First-principles data

| formula | space group | system | functional | remark | result | experiment |
|---|---|---|---|---|---|---|
| zinc-blende AlAs | - | - | PET-OMat-S (machine-learned potential) | - | volume 24 Å³ per atom | volume 22.67 Å³/atom (diffraction) |
| wurtzite GaN | P63mc | (10-10) surface, 8.3 Å film | DFT-PBEsol | - | mean distance to the nearest neighbour 1.874 Å; distance between the film's outermost nuclei 6.397 Å; shortest distance between two atoms 1.813 Å | - |
| Si4 Ta1 W1 | Cmmm | substitutional Nb on the Ta site (NbTa), 1-in-6 replacement | DFT-PBEsol | - | lattice constant a 4.568 Å; lattice constant b 7.975 Å; lattice constant c 4.563 Å; mean distance from the doped site to its 10 nearest neighbours 2.643 Å; change in volume per atom 0.028 % | - |
| S1 Ti1 | P6_3/mmc | - | DFT-PBEsol | - | energy of formation -1.6 eV per atom | formation enthalpy -65 kcal/mol (298 K) |
| Cu2 Hf1 P2(0001) | P-3m1 | 18.2 Å thick film | DFT (r2SCAN) | - | density of states within about 0.2 eV of the Fermi level 0.125 states/eV per atom | - |
| sphene (CaTiSiO5) | C2/c | - | DFT-PBEsol | - | lattice constant a 6.565 Å; lattice constant b 8.682 Å; lattice constant c 7.041 Å | - |
| NaZnH3 | Pm-3m | - | DFT-PBEsol | - | density of states within about 0.4 eV of the Fermi level 0.061 states/eV per atom | - |
| Ge2 Si1 | P3m1 | neutral Ge vacancy (VGe) (next to 1 Ge and 3 Si), 24-atom supercell, Ge-rich conditions | DFT-PBE | doubtful | defect formation energy 2.2 eV | - |
| Pb1 S1 Sn1 Te1(11-20) | R3m | 6.6 Å thick film | MACE-MPA-0 (machine-learned potential) | - | surface energy 0.3 J/m² | - |
| Si4 Ta1 Ti1 W2 | Pmm2 | - | SevenNet-l3i5 (machine-learned potential) | - | bulk modulus 160 GPa | - |
| Ag | Fm-3m | (110) surface, 8.8 Å film | SCC-DFTB (tight binding) | - | surface energy 1.2 J/m² | Ag (Fm-3m): mean surface energy 1.14 J/m² (crystal-vapour) |
| Al2 Ga2 In1 N6 Sc1 | Cm | - | PET-OMat-S (machine-learned potential) | - | bulk modulus 156 GPa | - |
| Ga1 In1 P2(11-20) | P3m1 | 8.1 Å thick film | DFT-PBE | - | electron affinity 3.8 eV | - |
| C1 N2 Ta3 | Amm2 | - | DFT-PBEsol | - | volume 11 Å³ per atom | - |
| Ge1 Si1 Ti1(110) | Fdd2 | 4.2 Å thick film | DFT (LDA) | - | calculated band gap 0.0 eV | - |
| In2Ga3As5 | C2 | - | TPSS | doubtful: it includes the strain energy of another functional's geometry | energy of formation -0.3 eV per atom | - |
| Zn6S5Se | Cm | P substituting for S (site 1 of 5), 1 in 10 | DFT-PBE | - | substitution energy 2.2 eV | - |
| TiNbB2 | Pmn21 | (100) surface, 7.7 Å film | DFT-PBE | - | density of states within about 0.2 eV of the Fermi level 0.598 states/eV per atom | - |
| Ge2 Hf1 O8 Zr1 | I-4m2 | substitutional Al on the Ge site (AlGe) (site 1 of 2), 1-in-6 replacement | DFT-PBEsol | - | substitution energy -0.7 eV | - |
| Hf3 N2 Zr1 | Amm2 | - | DFT (LDA) | - | calculated band gap 0.0 eV | - |
| C4 Ge1 Si4 Sn1 | P3m1 | substitutional N on the C site (NC) (site 1 of 4), 1-in-12 replacement | DFT-PBE | - | substitution energy 0.3 eV | - |
| Ag1 Mg2 Sn2(001) | I4_1/amd | 5.2 Å thick film | DFT-PBEsol | - | density of states within about 0.2 eV of the Fermi level 0.584 states/eV per atom | - |
| Fe1 O6 Sr2 Ti1 | Fm-3m | - | hybrid DFT (HSE06) | - | largest spin moment on one atom 3.545 μB | - |
| CoCuAl | F-43m | (110) surface, 9.8 Å film | DFT-PBE | - | density of states within about 0.2 eV of the Fermi level 1.005 states/eV per atom; spin polarisation near the Fermi level -42.03 %; largest spin moment on one atom 1.251 μB | - |